compound	space group	functional	remark	result	measured
AgTiF6	No. 2	r2SCAN	-	unit-cell parameter a 5.070 angstrom; cell parameter along the b axis 5.198 angstrom; lattice parameter c 5.503 angstrom; mass density 4.043 g cm⁻³; avg. NN distance rNN 1.899 angstrom; shortest Ti–neighbor distance in the first coordination shell 1.829 angstrom	a = 5.16, b = 5.161, c = 5.675 Å (powder, on the paper's own axes)
ordered Si0.5Ge0.5S2	No. 88	RS-DDH	-	calculated Eg (direct) 2.925 eV	-
ordered Ta0.5Nb0.5CoSi0.75Ge0.25	No. 121	PET-OMat-S (machine-learned potential)	-	formation energy -0.6 eV per atom	-
AlW2Mo3	No. 123	PET-OMat-S (machine-learned potential)	-	volume per atom 16 Å3/atom	-
PbCuPtMg	No. 216	PBEsol	without LO-TO splitting	highest Γ-point phonon frequency 221 cm^-1	-
Cd2Ru	No. 123	PBEsol+DMFT	-	largest local d moment surviving at long times in the paramagnet 0.359 Bohr magnetons; largest instantaneous d-shell magnetic moment 1.435 Bohr magnetons; quasiparticle mass enhancement 1.485	-
TiNH	No. 216	HSE06	-	calculated Eg (direct) 1.416 eV	-
NbTi2Si2	No. 127	r2SCAN+SOC	-	formation energy -0.8 eV per atom	-
HfZnN2	No. 166	PBEsol	doubtful	electron band mass 0.48 m0	-
PbAs2S4	No. 166	sX-LDA	-	calculated Eg (direct) 1.102 eV	-
FeC4O4	No. 72	r2SCAN	doubtful: it includes the strain energy of another functional's geometry	formation energy -0.7 eV per atom	Fe3(CO)12 (P21/c): formation enthalpy = -1849 kJ/mol (298 K, high-temperature microcalorimetry)
AuLaSO2	No. 4	HSE06	-	shortest S–neighbor distance in the first coordination shell 2.312 angstrom; maximum first-shell bond length around sulfur 2.312 angstrom	-
AlAg2	No. 12	PET-MAD-S 1.6 (machine-learned potential)	-	softest optical mode frequency at q = 0 (negative if unstable) 64.28 cm^-1	-
Cs2TlGaSe6	Cm	PBEsol	-	shear modulus (VRH average) 6.34 GPa; aggregate Young's modulus Y (VRH) 16.84 GPa; VRH Poisson's ratio 0.329; longitudinal sound speed in the polycrystalline material 2.183 km s⁻¹; transverse sound velocity vt of the polycrystalline aggregate 1.101 km s⁻¹; elastic-constant Debye temperature TD 115.5 K	-
CaLiBi	I4/mmm	LDA	-	electronic DOS in a window of about ±0.2 eV centered on the Fermi energy 0.277 states/eV per atom	-
V4C3O	No. 65	PET-OMAD-S (machine-learned potential)	-	shear modulus (VRH average) 159.8 GPa; aggregate Young's modulus Y (VRH) 400.3 GPa; VRH Poisson's ratio 0.252; longitudinal sound speed in the polycrystalline material 8.947 km s⁻¹; transverse sound velocity vt of the polycrystalline aggregate 5.149 km s⁻¹; elastic-constant Debye temperature TD 824.3 K	-